Compound  Space group  System  Theory  Remark  Result  lab value
MgK$_{2}$GeSe$_{4}$  I-42m  -  hybrid DFT (HSE06)  -  volume 28 Å³ per atom  -
SrCl$_{4}$  P-1  I atom occupying a Cl lattice site (I$_{Cl}$) (site 3 of 4), 1-in-24 replacement  TM  doubtful: it includes the strain energy of another functional's geometry  substitution energy -0.4 eV  -
HgNaCsTe$_{2}$  I-4m2  -  DD-RSH-CAM  -  theoretical widest gap near the Fermi level 1.473 eV; theoretical gap between filled and empty levels 1.473 eV  -
Cu$_{9}$NiPt$_{2}$  P-3m1  -  DFT (PBEsol)  without LO-TO splitting  top optical phonon 259 cm⁻¹  -
Bi$_{2}$Se$_{2}$ICl  Pmn2$_{1}$  -  DFT (PBEsol)  -  theoretical band gap 1.3 eV  -
AgCuF6  R-3  (11-20) surface, 13.1 Å film  HISS  -  net moment 0.0 μB per atom  -
ordered Ga$_{0.125}$Al$_{0.875}$P  P-42m  Hg atom occupying an Al lattice site (Hg$_{Al}$) (site 2 of 4), 1-in-14 replacement  DFT (r2SCAN)  -  substitution energy 2.7 eV  -
(110)-oriented α-Fe surface  -  7.9 Å slab  DFT (LDA)  -  work function 5.3 eV  work function = 5.12 eV ((110) face)
(010)-oriented marcasite-type Bi$_{2}$Pt surface  -  10.2 Å slab  hybrid DFT (HSE06)  -  work function 4.2 eV  -
(100)-oriented Ru$_{2}$BaGe$_{2}$ surface  Fddd  6.3 Å slab  r2SCAN+SOC  -  density of states within about 0.2 eV of the Fermi level 0.685 states/eV per atom  -
(100)-oriented RuTiZr$_{2}$N$_{4}$ surface  P2$_{1}$/m  10.2 Å slab  DFT (r2SCAN)  -  surface energy 2.3 J/m²  -
Pd$_{2}$Ba$_{3}$Ge$_{4}$  C2/m  -  DFT (PBEsol)  -  bulk modulus 54 GPa  -
HfCrCN  Cm  vanadium atom occupying a Cr lattice site, 1-in-8 replacement  HISS  -  theoretical widest gap near the Fermi level 0.467 eV; theoretical gap between filled and empty levels 0.467 eV; net spin moment of the cell 1 μB; largest spin moment on one atom 2.630 μB  -
ZnCo$_{2}$Y$_{6}$  Immm  Hf atom occupying an Y lattice site (Hf$_{Y}$) (13-fold site), 1-in-24 replacement  DFT (r2SCAN)  -  lattice constant a 9.297 Å; lattice constant b 9.545 Å; lattice constant c 9.766 Å; mean distance from the doped site to its nearest neighbour 2.453 Å; change in volume per atom -1.115 %  -
AgCu$_{2}$Pd$_{6}$V$_{3}$  Cmmm  -  DFT (r2SCAN)  -  volume 14 Å³ per atom  -
ScZrBi  I4/mmm  Nb substituting for Zr, 1 in 10  hybrid DFT (HSE06)  -  substitution energy 0.3 eV  -
Al$_{5}$CuNi$_{2}$  R3m  -  hybrid DFT (HSE06)  -  theoretical band gap 0.0 eV  -
NiAs-type AlP  P63/mmc  Ir substituting for Al, 6.25% Ir  DFT (r2SCAN)  -  density of states within about 0.4 eV of the Fermi level 0.111 states/eV per atom  -
Mg2Al2Se3Te2  P-3m1  sheet, 2 layers  r2SCAN+D4  -  cleavage energy 0.2 J/m²  -
Cd$_{7}$Se$_{3}$Te$_{4}$  R3m  Cl atom occupying a Te lattice site (Cl$_{Te}$) (site 2 of 4), 1-in-12 replacement  DFT (r2SCAN)  -  theoretical widest gap near the Fermi level 0.390 eV; theoretical gap between filled and empty levels 0.000 eV  -
Li3TaO4  C2/m  (010) surface, 4.6 Å film  HISS+SOC  doubtful: it includes the strain energy of another functional's geometry  surface energy 2.0 J/m²  -
14H-PbI$_{2}$  -  atomically thin sheet, 1L nanosheet  hybrid DFT (HSE06)  -  theoretical band gap 3.3 eV  PbI2 (R-3m): band gap = 2.98 eV (film, 1 layer, scanning tunnelling spectroscopy)
WSrO$_{4}$  -  thin film exposing the (010) face, about 12 Å thick, orientation given in the ordered crystal's axes, with sulfur in place of the outermost oxygen  hybrid DFT (HSE06)  -  electron affinity 4.1 eV  -
Ru$_{3}$WTa$_{4}$  I4/mmm  neutral Ta monovacancy (V$_{Ta}$), 32-atom supercell  r2SCAN+D3(BJ)+SOC  -  density of states within about 0.4 eV of the Fermi level 0.541 states/eV per atom  -